## orthorhombic Fe$_{6}$Co$_{5}$Ni (Pmmm), uniaxially strained by -0.8% along [010]
PBE results
a-axis length: 2.867 Å
unit cell dimension b: 5.646 Å
unit-cell edge length c: 8.528 Å
ρ: 8.282 g/cm3
average nearest-neighbor distance: 2.459 Å
shortest Co–neighbor distance in the first coordination shell: 2.455 Å

## Al3AsSb2 (P3m1)
BLYP+D3 results
theoretical bandgap energy: 0.54 eV

## HfO2 (Pca21), +2% biaxial strain in the (001) plane
PBE results
mean atomic volume: 11.6 A^3/atom
measured: unstrained HfO2 (P21/c): volume 11.53 Å³/atom (diffraction)

## monoclinic SnSiO$_{4}$ (P2$_{1}$)
MACE-MPA-0 (machine-learned potential) results
min. optical phonon freq. at Γ (imag. as negative): 82.41 1/cm